crystal; space group; functional; remark; formation energy [eV/atom]; experiment
Mg2La3In4; C2/m; r2SCAN+SOC; doubtful: it includes the strain energy of another functional's geometry; -0.57; -
YPt₂Ge; Pnma; BLYP; doubtful: it includes the strain energy of another functional's geometry; -0.93; -
BaPbF₆; R3̄; PBEsol+D3(BJ); doubtful: it includes the strain energy of another functional's geometry; -2.78; -
RhAg₈; I4/mmm; r2SCAN+SOC; doubtful: it includes the strain energy of another functional's geometry; 0.08; -
Rh₃In₄; R3̄m; PET-OMAD-S (machine-learned potential); -; -0.41; -
VSn2PtS8; Cm; rVV10; -; -0.56; -
ordered Sn₁.₅Si₅.₅C; P3m1; PET-MAD-S 1.6 (machine-learned potential); -; 0.36; -
FeCo₅Pd₂; P3m1; HSE06; doubtful: it includes the strain energy of another functional's geometry; -0.04; -
Sc₂SiSe; Cmcm; PET-OMAD-S (machine-learned potential); -; -1.33; -
Ba2LaRuS2O4; I4/mmm; SevenNet-l3i5 (machine-learned potential); not the ground state; -1.88; -
Sn₆AsTe₃S₂; C2/m; MACE-MPA-0 (machine-learned potential); -; -0.28; -
ordered In₂SSe₀.₅Te₁.₅; Imm2; r2SCAN; -; -0.32; -
Sn₂HfF₈; C2/m; PET-MAD-S 1.6 (machine-learned potential); doubtful: it includes the strain energy of another functional's geometry; -3.14; -
Sr2AlGeAs; P21/m; LAK; doubtful: it includes the strain energy of another functional's geometry; -0.73; -
Pt₆CuNi₃Al₆; I4mm; PBEsol; -; -0.54; -
Sr2MgZnBi4; I-4m2; r2SCAN; -; -0.64; -
NiZn₁₃; C2/m; PET-OMat-S (machine-learned potential); -; -0.06; -
Cs2TaBr2Cl2I2; Fmmm; HSE06; -; -1.47; -
Nb₄AlGeC₂; P6̄m2; vdW-DF3-opt2; doubtful: it includes the strain energy of another functional's geometry; -0.59; -
CoGa3; P42/mnm; PBEsol; -; -0.31; formation enthalpy -118 kJ/mol, or -0.305 eV per atom (give or take 0.023, by high-temperature direct synthesis calorimetry)
CeNi₂As₂; P4/nmm; HSE06; doubtful: it includes the strain energy of another functional's geometry; -0.94; -
ScNbGe; I4/mmm; r2SCAN+SOC; -; -0.71; -
ordered BaSe₁.₅S₀.₅; P1; PBEsol; -; -1.42; -
MgSc2Hf; R-3m; HSE06; doubtful: it includes the strain energy of another functional's geometry; 0.01; -